DFT results

10H-SiC (P3m1, trigonal) by r2SCAN (remark: without LO-TO splitting) → highest phonon wavenumber at q = 0 (without LO–TO splitting) 965 cm⁻¹; vs measured: SiC (3-layer polytype, F-43m): highest zone-centre phonon 795 cm⁻¹ (Raman)